Calculated properties

We ran r²SCAN on Rh4Pt3Sn (space group C2/m, No. 12) and found that its real part of the dielectric function at 633 nm is -20 and its imaginary part of the dielectric function at 633 nm is 24. When Eu3MnAlS7 (space group P63) is calculated with r²SCAN, the nearest-neighbour bond length d(Al–S) is 2.21 Å, the nearest-neighbour bond length d(Mn–S) is 2.40 Å and the nearest-neighbour bond length d(Eu–S) is 2.82 Å. We ran r²SCAN+rVV10 on C6H34B20N2O2 (space group P-1, No. 2) and found that its nearest-neighbour bond length d(H–N) is 1.02 Å, its nearest-neighbour bond length d(C–H) is 1.09 Å, its nearest-neighbour bond length d(H–B) is 1.18 Å, its nearest-neighbour bond length d(C–O) is 1.23 Å, its nearest-neighbour bond length d(B–N) is 1.54 Å and its B–B nearest-neighbor distance is 1.68 Å. We ran r²SCAN+U on RaLuFe4O7 (space group P1, No. 1) and found that its E_above_hull is 31 meV/atom, its volumetric mass density is 6.75 g/cm^3 and its DFT+SOC formation energy is -2.204 eV/atom. We ran r²SCAN on Ni5Rh2Pd2 (space group P-1, No. 2) and found that its site-projected magnetic moment of Rh is 0.89 Bohr magnetons and its site-projected magnetic moment of Pd is 0.34 Bohr magnetons. We ran r²SCAN+U on RbCaCeCl6 (space group P-31c, No. 163) and found that its computed bandgap energy is 2.2 eV. We ran r²SCAN on Ga3Sn (space group Cmcm, No. 63) and found that its CIELAB lightness L* is 94, its color coordinate a* is 1, its b* (CIELAB color) is -2 and its C* (CIELAB color) is 2. When Bi2Sb3 (space group Cm, No. 8) is calculated with HSE, the computed band gap in the presence of spin-orbit coupling is 0.00 eV. When DyCd2SbO6 (space group R3, No. 146) is calculated with r²SCAN, the energy separation between the two highest valence bands is 0.00 eV. We ran r²SCAN on SrMgPt (space group Pnma, No. 62) and found that its spectral reflectance R(λ) at 450 nm is 44 %, its spectral reflectance R(λ) at 550 nm is 59 %, its spectral reflectance R(λ) at 633 nm is 61 % and its spectral reflectance R(λ) at 650 nm is 61 %. When InBi2 (space group P6/mmm, No. 191) is calculated with r²SCAN+rVV10, the mean atomic volume is 30 Å^3/atom. When C6H12Br2N4NiO2 (space group P21/c, No. 14) is calculated with r²SCAN+rVV10, the spacing between the uppermost valence band and the next one of like spin is 0.27 eV. We ran r²SCAN on CaMg6Zn2 (space group P4/mmm, No. 123) and found that its DOS(E_F) is 0.44 per eV per atom. When PbUSn2S6 (space group R3) is calculated with r²SCAN+rVV10, the Bader volume averaged over Pb sites is 24.9 Å3, the Bader volume averaged over U sites is 18.0 Å3, the Bader volume averaged over Sn sites is 22.3 Å3 and the Bader volume averaged over S sites is 29.4 Å3. When NaTl (sodium thallide) (space group Fd-3m, No. 227) is calculated with r²SCAN, the formation enthalpy is -0.2 eV/atom. Experimentally, it has a formation enthalpy of -0.1951 eV/atom (quoted from Kubaschewski). When Ag3Ni2F7 (space group I4/mmm) is calculated with r²SCAN+U, the electric field gradient (EFG) V_zz at nickel nuclei is -0.59 ×10²¹ V/m², the η_Q(Ni) is 0.00, the modulus of the nickel nuclear quadrupole coupling e²Qq/h is 2.32 MHz and the maximum nickel nuclear quadrupole resonance (NQR) frequency is 1.16 MHz. We ran r²SCAN on SmAgPb (space group P63mc, No. 186) and found that its Sm 5d PDOS per atom integrated over occupied states is 2.1, its occupied Sm 5d band centre relative to E_F is -2.34 eV, its Ag 4d PDOS per atom integrated over occupied states is 9.7, its occupied Ag 4d band centre relative to E_F is -5.39 eV, its Pb 6s PDOS per atom integrated over occupied states is 1.5 and its occupied Pb 6s band centre relative to E_F is -9.28 eV. We ran r²SCAN on Sc3MgZn4 (space group I4/mmm, No. 139) and found that its Sc 3d PDOS per atom integrated over occupied states is 2.3, its occupied Sc 3d band centre relative to E_F is -1.63 eV, its Zn 3d PDOS per atom integrated over occupied states is 9.9 and its occupied Zn 3d band centre relative to E_F is -7.37 eV. We ran r²SCAN on La3Ag4In7 (space group C2/m, No. 12) and found that its La 5d PDOS per atom integrated over occupied states is 2.2, its occupied La 5d band centre relative to E_F is -1.98 eV, its La 4f PDOS per atom integrated over occupied states is 0.1, its occupied La 4f band centre relative to E_F is -1.41 eV, its Ag 4d PDOS per atom integrated over occupied states is 9.7 and its occupied Ag 4d band centre relative to E_F is -5.17 eV. When Ta2Mn3Ru (space group P63/mmc) is calculated with r²SCAN, the product of resistivity and electron mean free path along the least favourable axis is 27.2 ×10⁻¹⁶ Ω m². When TaVSi (space group P4/nmm, No. 129) is calculated with r²SCAN, the electric field gradient (EFG) V_zz at tantalum nuclei is -15.8 ×10²¹ V/m², the η_Q(Ta) is 0.00, the modulus of the tantalum nuclear quadrupole coupling e²Qq/h is 1208 MHz, the maximum tantalum nuclear quadrupole resonance (NQR) frequency is 259 MHz, the electric field gradient (EFG) V_zz at vanadium nuclei is 1.86 ×10²¹ V/m² and the η_Q(V) is 0.00. When La2AgGa2 (space group C2/m) is calculated with r²SCAN, the spectral reflectance R(λ) at 450 nm is 52 %, the spectral reflectance R(λ) at 550 nm is 54 %, the spectral reflectance R(λ) at 633 nm is 54 % and the spectral reflectance R(λ) at 650 nm is 54 %. When BaSrTcO4 (space group I4mm, No. 107) is calculated with HSE, the computed bandgap energy is 2.9 eV. We ran r²SCAN on Mg3Co2Al7 (space group C2/c, No. 15) and found that its electric field gradient (EFG) V_zz at cobalt nuclei is 1.62 ×10²¹ V/m², its η_Q(Co) is 0.23, its modulus of the cobalt nuclear quadrupole coupling e²Qq/h is 16.4 MHz and its maximum cobalt nuclear quadrupole resonance (NQR) frequency is 3.50 MHz.